First-principles data

At the DFT-PBE level, LaNaO6Sn2 (P4/mmm, #123) (at 12 gigapascals) shows a calculated smallest direct gap of 2.762 eV.
According to DFT-PBEsol, BiCl6K2Rb (Fm-3m, #225) (at 3 gigapascals) has a calculated smallest direct gap of 3.782 eV.
According to HSEsol, Ag3CuI4 (R-3m, #166) has a calculated smallest direct gap of 1.503 eV.
At the DFT-HSE06 level, Al2GaN4Sc (P4mm, #99) shows a calculated smallest direct gap of 1.928 eV.
According to LAK, α-O5V2 ((100) plane strained biaxially by +1%) has a calculated smallest direct gap of 2.589 eV. In the lab, unstrained O5V2 (Pmmn) shows a smallest direct gap of 2.3 eV (powder, diffuse reflectance).
At the PBEsol0 level, InN3ScY (I4mm, #107) shows a calculated smallest direct gap of 2.424 eV.
At the HSE06@PBE level, HfZrGe2O8 (I-4) (-0.75% biaxial strain in the (001) plane) shows a calculated smallest direct gap of 6.024 eV.
At the HSEsol level, KO3RbSn2 (R-3m, #166) shows a calculated smallest direct gap of 1.876 eV.
According to DFT-HSE06, GeSi (R3m, #160) ((11-20) plane strained biaxially by +0.5%) has a calculated smallest direct gap of 1.377 eV.
At the HSE06@PBE level, Al2SiO5 (Pnnm) (+1.5% uniaxial strain along [001]) shows a calculated smallest direct gap of 6.704 eV. Experiment gives unstrained Al2SiO5 (andalusite, Pnnm) a band gap of 9.2 eV (300 K, normal-incidence specular reflectance).
According to HSE06@PBE, C8Si7Sn (Cm, #8) (at 6 gigapascals) has a calculated smallest direct gap of 2.591 eV.
At the GW (G0W0@PBE) level, MgO (Fm-3m) shows a calculated smallest direct gap of 7.225 eV. As measured, it has a band gap of 7.67 eV (ground-state structure, not zinc-blende; at Γ).
At the DFT-PBE level, Ruddlesden–Popper K2La2O10Ti3 ((110) plane strained biaxially by +0.8%) shows a calculated smallest direct gap of 2.218 eV.
According to DFT-PBE, AsCl6CuRb2 (P-3m1, #164) has a calculated smallest direct gap of 1.480 eV.
According to HSE06@PBE, AgBr6Li2Sb (Fm-3m, #225) has a calculated smallest direct gap of 2.713 eV.
According to PBEsol0, rock-salt PbTe (Fm-3m) has a calculated smallest direct gap of 1.497 eV. When PbTe (Fm-3m) is measured, the smallest direct gap is 0.32 eV (rocksalt, 300 K).
According to DFT-r2SCAN, Al2LuO6Y (P-3m1, #164) ((0001) in-plane biaxial strain of -3.6%, no out-of-plane cell relaxation) has a calculated smallest direct gap of 5.338 eV.
According to DFT-r2SCAN, beta-quartz GeO2 has a calculated smallest direct gap of 3.760 eV. Experimentally, GeO2 (rutile, P42/mnm) has a band gap of 4.68 eV (10 K, optical absorption).
At the DFT-HSE06 level, a free-standing 2D crystal of GeSe (biaxially strained in plane by -1.5%) (remark: doubtful) shows a calculated smallest direct gap of 1.119 eV.
At the DFT-HSE06 level, RuNiSi2 (P21) (+2% uniaxial strain along [010]) (remark: doubtful: the gap is so narrow that the bands may be crossed or inverted) shows a calculated smallest direct gap of 0.504 eV.
At the GW (G0W0@PBEsol) level, Ag2ClI (P4mm, #99) shows a calculated smallest direct gap of 2.309 eV.
At the BLYP level, HfO9Pb3Ti2 (Cmmm, #65) (at 6 gigapascals) shows a calculated smallest direct gap of 2.250 eV.
At the RPBE level, cubic HfO3Sr (Pm-3m, #221) (at 5 gigapascals) shows a calculated smallest direct gap of 4.116 eV. In the lab, HfO3Sr (Pnma) shows a band gap of 6.1 eV (film, spectroscopic ellipsometry).
According to DFT-PBE, BiS4SbTl2 (C2/m, #12) (remark: doubtful: the gap is so narrow that the bands may be crossed or inverted) has a calculated smallest direct gap of 0.073 eV.